Computed values

formula  space group  case  method  remark  computed band gap [eV]  observed
gold vanadium fluoride (AuVF₆)  #148  +1% axial strain in the [0001] direction  GW (G0W0@PBEsol)  -  2.47  -
C₄H₅N₃O₅  #2  -  rVV10  -  2.43  -
NiGa2S4  C2/m  -4.5% biaxial strain in the (001) plane  DFT-LDA  -  0.00  unstrained NiGa2S4 (P-3m1): band gap = 1.6 eV (0 K, indirect absorption edge against temperature)
antiperovskite Li₃SeH  -  -  GGA-PBEsol  -  3.42  -
barium scandium iron oxide (BaSc₂FeO₆)  #148  sheared by +0.75% between the [0001] and [11̄00] axes  GGA-PBEsol  -  0.00  -
V3Pd2Pt  P4/mmm  +1.6% uniaxial strain along [110]  GGA-PBEsol  -  0.00  -
C14H12N2O4  P-1  -0.8% biaxial strain in the (001) plane  DFT-LDA  -  2.86  -
Pb₂H₃Cl  #164  constrained to the Pb₂H₃Br lattice  HSE  -  0.61  -
intermetallic MnNi₇  #225  4 GPa  HSE  -  0.00  -
C₃Se₈  #2  -  Hartree-Fock  -  7.53  -
hafnium vanadium tungsten oxide (HfV₂WO₁₀)  #75  -  AM05  doubtful: the cell's symmetry or starting geometry may have kept it from a lower structure  0.95  -
sodium zinc arsenide (NaZn₄As₃)  #166  -0.8% axial strain in the [112̄0] direction  GGA-PBEsol  -  0.00  -